Formula & Symmetry & Case & Method & Remark & Result & experiment \\
\hline
AlGa3P3As & Cm & +1.5% biaxial strain in the (001) plane & DFT (PBE) & - & electron effective mass 0.10 mₑ & - \\
Ga2TeSe & R3m & - & PBE+D3(BJ) & - & calculated band gap 0.28 eV & GaTe0.5Se0.5 (alloy, monoclinic, C2/m): band gap = 1.8 eV (nanostructure, photoluminescence) \\
c-boron nitride & - & at 3 GPa & DFT (PBEsol) & - & direction-averaged optical dielectric constant 4.624; static refractive index n(0) averaged over directions 2.150; signed birefringence (n_ε − n_ω) 0.000 & BN (cubic, F-43m) at ambient pressure: electronic permittivity = 4.5 (300 K), refractive index = 2.12; BN (hexagonal layered (hBN), P63/mmc) at ambient pressure: size of the birefringence = 0.9 (single crystal, at 250 nm, optically negative, imaging spectroscopic ellipsometry) \\
NbWO4 & Cmmm & at 2 GPa & DFT (PBEsol) & - & near-Fermi-level density of states (DOS, window half-width ≈ 0.2 eV) 0.483 states/eV per atom & - \\
Ta4WC5 & R-3m & - & revPBE & doubtful: it includes the strain energy of another functional's geometry & ΔH_f -0.47 eV atom⁻¹ & - \\
Bi2OSI2 & P-4m2 & - & PBE+D3(BJ) & - & lowest q = 0 optical phonon frequency ν_opt (minus sign if imaginary) -85.45 cm^-1 & - \\
WHfSi4 & P2/c & - & DFT (PBE) & - & near-Fermi-level density of states (DOS, window half-width ≈ 0.4 eV) 0.305 states/eV per atom & - \\
AlV4Te8 & F-43m & - & DFT (PBEsol) & - & magnetization M 0.51 μ_B/atom & - \\
ZnNaHBr2 & Pmmm & - & DFT (PBEsol) & - & a-axis lattice constant 3.512 Å; unit-cell parameter b 3.737 Å; cell length c 7.394 Å; ρ 4.263 g/cm³; average nearest-neighbor distance 2.401 Å; smallest first-neighbour distance of sodium 3.111 Å & - \\
Sn2PbBaO6 & Amm2 & - & DFT (PBEsol) & - & a-axis lattice constant 8.205 Å; unit-cell parameter b 5.802 Å; cell length c 5.839 Å; ρ 8.099 g/cm³; average nearest-neighbor distance 2.162 Å & - \\
Al2LaYSi2 & Imm2 & - & DFT (PBE) & - & cell volume per atom 21.6 Å3/atom & - \\
AlInMgO4 & R3m & +1.5% uniaxial strain along [0001], other dimensions held & SevenNet-l3i5 (machine-learned potential) & - & ΔE vs. the undeformed cell 1.952 meV/atom; stress along the uniaxial loading direction (positive for tension) 3.594 GPa & - \\
Cu2Co & I4/mmm & - & DFT (PBEsol) & - & a-axis lattice constant 2.459 Å; cell length c 11.03 Å; ρ 9.265 g/cm³; average nearest-neighbor distance 2.459 Å; smallest first-neighbour distance of cobalt 2.459 Å; d_max from Co to its first coordination shell 2.520 Å & - \\
ZrTi3N4 & C2/m & - & DFT (LDA) & - & ΔH_f -2.38 eV atom⁻¹ & - \\
hydrogen & Cmmm & +2.25% shear strain between [010] and [100] & r2SCAN+D3(BJ) & - & average nearest-neighbor distance 0.741 Å; smallest first-neighbour distance of hydrogen 0.741 Å; d_max from H to its first coordination shell 0.741 Å & - \\
Mn2Fe5CoB4 & Pm & - & DFT (LDA) & - & near-Fermi-level density of states (DOS, window half-width ≈ 0.4 eV) 1.052 states/eV per atom; spin polarization near the Fermi level 5.86 %; maximum spin magnetic moment on a single atom 1.297 μB & - \\
BeCdF4 & Cmmm & - & PET-MAD-S 1.6 (machine-learned potential) & - & lowest q = 0 optical phonon frequency ν_opt (minus sign if imaginary) -452.2 cm^-1 & - \\
PdAu7 & Fm-3m & - & EAM (force field) & - & Voigt–Reuss–Hill shear modulus 30.49 GPa; modulus of elasticity (Hill average) 86.32 GPa; C11 192.4 GPa; C12 159.9 GPa; C44 46.42 GPa; Voigt-Reuss-Hill Poisson ratio ν_VRH 0.416 & - \\
ZrSi3C4 & R3m & - & DFT (LDA) & doubtful: it includes the strain energy of another functional's geometry & ΔH_f 0.64 eV atom⁻¹ & - \\
rhombohedral bismuth & - & -0.5% biaxial strain in the (0001) plane & rSCAN & - & calculated band gap 0.00 eV & unstrained Bi (R-3m): smallest direct gap = 0.01 eV (semimetal, gap at L point, approximate) \\
AlV2Ti2N3 & P6_3mc & at 12 GPa & DFT (PBE) & - & a-axis lattice constant 2.911 Å; cell length c 22.53 Å; ρ 5.356 g/cm³; average nearest-neighbor distance 2.103 Å; smallest first-neighbour distance of titanium 2.002 Å; d_max from Ti to its first coordination shell 2.099 Å & - \\
WCo6 & I4/mmm & - & PET-OMat-S (machine-learned potential) & - & lowest q = 0 optical phonon frequency ν_opt (minus sign if imaginary) 88.33 cm^-1 & - \\
Al7Cu3Co2Ru2 & P4mm & +2.4% biaxial strain in the (001) plane, other dimensions held & DFT (PBE) & - & near-Fermi-level density of states (DOS, window half-width ≈ 0.4 eV) 0.429 states/eV per atom; spin polarization near the Fermi level -0.46 %; maximum spin magnetic moment on a single atom 0.412 μB; mean biaxial stress (tension positive) 7.071 GPa & - \\
MoCrN2 & Cm & - & SevenNet-l3i5 (machine-learned potential) & - & ΔH_f -0.46 eV atom⁻¹ & - \\
cubic perovskite lead titanate & - & - & PET-MAD-S 1.6 (machine-learned potential) & - & compression modulus 176 GPa & PbTiO3 (tetragonal perovskite, P4mm): bulk modulus = 85.7 GPa (X-ray diffraction) \\
CuAgCl2 & P3m1 & - & DFT (r2SCAN) & - & lowest q = 0 optical phonon frequency ν_opt (minus sign if imaginary) 16.95 cm^-1 & - \\
Ge4N4OS & Cm & -1% biaxial strain in the (001) plane & MACE-MPA-0 (machine-learned potential) & - & ΔE vs. the undeformed cell 1.734 meV/atom; mean biaxial stress (tension positive) -1.923 GPa & - \\
Ga2Al6P7N & Cm & +4.5% shear strain between [001] and [010] & DFT (PBE) & - & calculated band gap 0.59 eV & - \\
ScLaP & I4/mmm & - & DFT (PBEsol) & - & cell volume per atom 22.6 Å3/atom & - \\
Al2CuNi & P4/mmm & +0.5% biaxial strain in the (100) plane & MACE-MPA-0 (machine-learned potential) & without LO-TO splitting & highest-frequency Γ mode without LO–TO splitting 323 cm^-1 & - \\
Pb2ZrTiO6 & I4mm & +1.5% biaxial strain in the (001) plane, other dimensions held & DFT (PBEsol) & - & average nearest-neighbor distance 2.061 Å; smallest first-neighbour distance of zirconium 1.947 Å; d_max from Zr to its first coordination shell 2.348 Å & - \\
GST & Cm & +2% biaxial strain in the (001) plane & rev-vdW-DF2 & - & mean biaxial stress (tension positive) 1.567 GPa & - \\